First-principles data

ytterbium oxide chloride (YbOCl) [P4/nmm, tetragonal]
functional: r²SCAN+rVV10
remark: the magnetic order is undecided
maximum on-site magnetic moment: 0.91 μ_B
magnetization: 0.00 T
energy of the lowest non-ferromagnetic order relative to the ferromagnetic state: -1 meV per magnetic atom
experiment: YbOCl (layered trigonal R-3m): saturation moment per atom = 0.5333 μB (single crystal, in a saturating field, along c, 1.8 K, vibrating sample magnetometry)

VCO3 [R-3c]
functional: r²SCAN
maximum on-site magnetic moment: 2.27 μ_B
magnetization: 0.72 T
energy of the lowest non-ferromagnetic order relative to the ferromagnetic state: 2 meV per magnetic atom

YTiS3 [Pnma, orthorhombic]
functional: r²SCAN+rVV10
maximum on-site magnetic moment: 0.74 μ_B
magnetization: 0.12 T
abs((N_↑ − N_↓)/(N_↑ + N_↓)) at EF: 100 %
energy of the lowest non-ferromagnetic order relative to the ferromagnetic state: 12 meV per magnetic atom

MnFe2N [C2221]
functional: r²SCAN
maximum on-site magnetic moment: 2.98 μ_B
magnetization: 0.00 T
abs((N_↑ − N_↓)/(N_↑ + N_↓)) at EF: 0.0 %
energy of the lowest non-ferromagnetic order relative to the ferromagnetic state: -8 meV per magnetic atom

TiVMn3 [P4/nmm, tetragonal]
functional: GGA-PBE
maximum on-site magnetic moment: 0.54 μ_B
magnetization: 0.08 T
abs((N_↑ − N_↓)/(N_↑ + N_↓)) at EF: 18 %
energy of the lowest non-ferromagnetic order relative to the ferromagnetic state: 2 meV per magnetic atom

Th3PaO8 [P4/mmm, tetragonal]
functional: r²SCAN
remark: the magnetic order is undecided
maximum on-site magnetic moment: 0.76 μ_B
magnetization: 0.07 T
abs((N_↑ − N_↓)/(N_↑ + N_↓)) at EF: 100 %
energy of the lowest non-ferromagnetic order relative to the ferromagnetic state: 0.0 meV per magnetic atom

NiFeO(AsO4) [Imma, orthorhombic]
functional: r²SCAN
maximum on-site magnetic moment: 3.85 μ_B
magnetization: 0.00 T
energy of the lowest non-ferromagnetic order relative to the ferromagnetic state: -75 meV per magnetic atom

BaTl [Pm-3m, cubic]
functional: r²SCAN
maximum on-site magnetic moment: 0.46 μ_B
magnetization: 0.00 T
energy of the lowest non-ferromagnetic order relative to the ferromagnetic state: -37 meV per magnetic atom

NaFeS2 [I-42d]
functional: r²SCAN
maximum on-site magnetic moment: 3.42 μ_B
magnetization: 0.00 T
energy of the lowest non-ferromagnetic order relative to the ferromagnetic state: -503 meV per magnetic atom

MnAl2TiO6 [R3, rhombohedral]
functional: r²SCAN+U
maximum on-site magnetic moment: 4.10 μ_B
magnetization: 0.00 T
energy of the lowest non-ferromagnetic order relative to the ferromagnetic state: -6 meV per magnetic atom

CaEu4N3 [R-3m, rhombohedral]
functional: r²SCAN
remark: the magnetic order is undecided
maximum on-site magnetic moment: 6.65 μ_B
magnetization: 1.89 T
abs((N_↑ − N_↓)/(N_↑ + N_↓)) at EF: 88 %
energy of the lowest non-ferromagnetic order relative to the ferromagnetic state: 1 meV per magnetic atom

iron tetrapolyvanadate (Fe2V4O13) [C2/m, monoclinic]
functional: r²SCAN+U
maximum on-site magnetic moment: 3.91 μ_B
magnetization: 0.00 T
energy of the lowest non-ferromagnetic order relative to the ferromagnetic state: -108.6 meV per magnetic atom

CdFe2S4 [Pban]
functional: r²SCAN
maximum on-site magnetic moment: 3.28 μ_B
magnetization: 0.00 T
energy of the lowest non-ferromagnetic order relative to the ferromagnetic state: -583 meV per magnetic atom

CdVF6 [R-3]
functional: r²SCAN
maximum on-site magnetic moment: 0.78 μ_B
magnetization: 0.11 T
energy of the lowest non-ferromagnetic order relative to the ferromagnetic state: 1 meV per magnetic atom

europium disilicide (EuSi2) [P6/mmm, hexagonal]
functional: r²SCAN
maximum on-site magnetic moment: 6.73 μ_B
magnetization: 0.00 T
abs((N_↑ − N_↓)/(N_↑ + N_↓)) at EF: 0.0 %
energy of the lowest non-ferromagnetic order relative to the ferromagnetic state: -20 meV per magnetic atom

Sr2FeO4 [I4/mmm, tetragonal]
functional: r²SCAN
remark: the magnetic order is undecided
maximum on-site magnetic moment: 3.10 μ_B
magnetization: 0.48 T
abs((N_↑ − N_↓)/(N_↑ + N_↓)) at EF: 32 %
energy of the lowest non-ferromagnetic order relative to the ferromagnetic state: 1 meV per magnetic atom
experiment: ordered moment = 2.65 μB (for Fe, 1.8 K, neutron powder diffraction)

SrFe2O(BO3)2 [R-3, rhombohedral]
functional: r²SCAN
maximum on-site magnetic moment: 3.54 μ_B
magnetization: 0.00 T
energy of the lowest non-ferromagnetic order relative to the ferromagnetic state: -230 meV per magnetic atom

Sr3Ru2O7 [I4/mmm]
functional: r²SCAN
remark: the magnetic order is undecided
maximum on-site magnetic moment: 1.14 μ_B
magnetization: 0.30 T
abs((N_↑ − N_↓)/(N_↑ + N_↓)) at EF: 84 %
energy of the lowest non-ferromagnetic order relative to the ferromagnetic state: 0.0 meV per magnetic atom

SrAcMnFeO6 [P6_3/mmc, hexagonal]
functional: r²SCAN+U
maximum on-site magnetic moment: 3.83 μ_B
magnetization: 0.00 T
energy of the lowest non-ferromagnetic order relative to the ferromagnetic state: -100 meV per magnetic atom

Gd2CoGe2 [C2/m, monoclinic]
functional: r²SCAN
maximum on-site magnetic moment: 7.27 μ_B
magnetization: 1.57 T
abs((N_↑ − N_↓)/(N_↑ + N_↓)) at EF: 44 %
energy of the lowest non-ferromagnetic order relative to the ferromagnetic state: -22 meV per magnetic atom

Ce2NpO6 [P-3m1, trigonal]
functional: r²SCAN
remark: the magnetic order is undecided
maximum on-site magnetic moment: 2.59 μ_B
magnetization: 0.29 T
energy of the lowest non-ferromagnetic order relative to the ferromagnetic state: 0.0 meV per magnetic atom

copper trifluoride (CuF3) [Pm-3m, cubic]
functional: r²SCAN
maximum on-site magnetic moment: 1.07 μ_B
magnetization: 0.00 T
energy of the lowest non-ferromagnetic order relative to the ferromagnetic state: -326.3 meV per magnetic atom

KMnCl3 [R-3c]
functional: r²SCAN+U
maximum on-site magnetic moment: 4.48 μ_B
magnetization: 0.00 T
energy of the lowest non-ferromagnetic order relative to the ferromagnetic state: -35 meV per magnetic atom
experiment: KMnCl3 (orthorhombic, Pnma): ordered moment = 3.78 μB (for Mn, 1.4 K)

NpIrSi [Pnma, orthorhombic]
functional: GGA-PBE
maximum on-site magnetic moment: 3.28 μ_B
magnetization: 0.00 T
abs((N_↑ − N_↓)/(N_↑ + N_↓)) at EF: 0.0 %
energy of the lowest non-ferromagnetic order relative to the ferromagnetic state: -29 meV per magnetic atom